{"formula": "dysprosium vanadate", "sg": "I41/a, No. 88", "xc": "r2SCAN meta-GGA", "bulk modulus [GPa]": 162, "lab value": "bulk modulus = 153 GPa (powder, high-pressure XRD in boron nitride)"}
{"formula": "Sn2Sb2Te5", "sg": "P-3m1, No. 164", "xc": "r2SCAN meta-GGA", "electron-phonon coupling λ with 0.1 holes per atom in r2SCAN": 0.94, "logarithmic mean energy of the phonons that couple with 0.1 holes per atom in r2SCAN [meV]": 7.4, "superconducting temperature by anisotropic theory with 0.1 holes per atom in r2SCAN [K]": 5.6, "superconducting temperature with 0.1 holes per atom in r2SCAN [K]": 5.5}
{"formula": "Cu3Pd2Tb(10-10) surface", "sg": "P6/mmm, No. 191", "xc": "r2SCAN meta-GGA", "surface energy [J/m2]": 1.61}
{"formula": "Ca3SrO4", "sg": "Cmmm, No. 65", "xc": "r2SCAN meta-GGA", "volume [Å³/atom]": 14.6}
{"formula": "CrVP4O14", "sg": "P1, No. 1", "xc": "r2SCAN+U", "formation energy [eV/atom]": -2.39}
{"formula": "Sc3PS2", "sg": "Immm, No. 71", "xc": "r2SCAN meta-GGA", "net magnetic moment [μB/atom]": 0.00}
{"formula": "Zn(IO3)2·H2O", "sg": "P21/c, No. 14", "xc": "r2SCAN0", "net magnetic moment [μB/atom]": 0.00}
{"formula": "InPS4", "sg": "I-4, No. 82", "xc": "B3LYP", "remark": "without LO-TO splitting", "highest zone-center phonon frequency [cm-1]": 529}